DFT results

Co2Ir3Al4 (space group Pmmm), spins 120° spiral
functional: DFT-PBEsol
calculated energy gap: 0.00 eV

VTa8 (space group I4/mmm)
functional: vdW-DF2
calculated energy gap: 0.00 eV

UCdO4 (space group Cmmm), +1.6% uniaxial strain along [001]
functional: BEEF-vdW
calculated energy gap: 1.88 eV

Pt2CoPdNi4Si4 (space group Amm2), -1% biaxial strain in the (001) plane
functional: DFT-HSE06
calculated energy gap: 0.00 eV

Y2HgAl (space group P4/mmm), on the lattice of Y2ZnAl
functional: DFT-HSE06
calculated energy gap: 0.00 eV

LiNi2 (space group Imma)
functional: DFT-HSE06
calculated energy gap: 0.00 eV

TaNb2Mo8 (space group C2/m), +1% biaxial strain in the (001) plane
functional: HISS+SOC
calculated energy gap: 0.00 eV

PdHF6 (space group C2/m), +1.5% biaxial strain in the (001) plane, other dimensions held
functional: PBEsol+DMFT
calculated energy gap: 0.00 eV

PbCdSe2 (space group P4/mmm), on the lattice of PbHgSe2
functional: DFT-HSE06
calculated energy gap: 0.00 eV

BaCaTaNbO6 (space group F-43m), on the lattice of BaSrTaNbO6
functional: DFT-PBEsol
calculated energy gap: 0.00 eV

C8H9NOS (space group P-1), at 3 GPa
functional: GW (G0W0@r2SCAN)
calculated energy gap: 5.51 eV

3R-calcium disilicide
functional: DFT (LDA)
calculated energy gap: 0.00 eV
experimental value: band gap = 0 eV (3-layer polytype, metallic, no gap)